ReO3-type AlF3
functional: r2SCAN0
calculated E_g^dir: 12.44 eV
density: 3.06 g/cm³
ΔE vs. competing phases: 8 meV per atom
lab value: AlF3 (R-3c): band gap 11.0 eV (approximate value), density 3.07 g/cm³ (288 to 298 K)

MgZnO2 in Pna21
functional: hybrid DFT (HSE06)
calculated E_g^dir: 3.89 eV
lab value: MgZnO2 (alloy, P63mc): band gap 4.5 eV (film)

triclinic Li3EuNb20O31N in P1
functional: hybrid DFT (HSE06)
calculated E_g^dir: 0.64 eV

Bi4Se3S3 in Pmc21
functional: hybrid DFT (HSE06)
calculated E_g^dir: 1.70 eV
calculated energy gap including spin-orbit interaction: 1.14 eV

monoclinic Li4Hg2Al2SiS9 in C2
functional: hybrid DFT (HSE06)
calculated E_g^dir: 3.23 eV

orthorhombic Sc2TiO5 in Pnma
functional: hybrid DFT (HSE06)
calculated E_g^dir: 4.94 eV
density: 4.08 g/cm³
ΔE vs. competing phases: 46 meV per atom

YLF (LiYF4)
functional: r2SCAN+rVV10
calculated E_g^dir: 8.93 eV
lab value: band gap 10.0 eV (scheelite)

rhombohedral Zn6SbIO12 in R-3
functional: hybrid DFT (HSE06)
calculated E_g^dir: 3.32 eV
calculated energy gap including spin-orbit interaction: 3.19 eV